Calculated properties

Formula & Symmetry & Case & observed & Functional & V/N [Å^3/atom] \\
\hline
NaHF$_{2}$ & R$\bar{3}$m, no. 166 & - & volume = 11.98 Å³/atom (diffraction) & DFT (PBE) & 12.6 \\
tetragonal ordered In0.25Ga0.25Al0.5N & No. 111 & - & - & PET-OMAD-S (machine-learned potential) & 11.9 \\
fluorite CdF2 & Fm-3m & +1.5% biaxial strain in the (001) plane & unstrained CdF2 (Fm-3m): volume = 13.03 Å³/atom (diffraction) & PET-OMat-S (machine-learned potential) & 14.1 \\
anatase TiO$_{2}$ & I4$_{1}$/amd, no. 141 & biaxial ε$_{∥}$ = +1.5%, (110) plane & unstrained TiO2 (I41/amd): volume = 12.01 Å³/atom (diffraction) & GFN1-xTB (tight binding) & 10.4 \\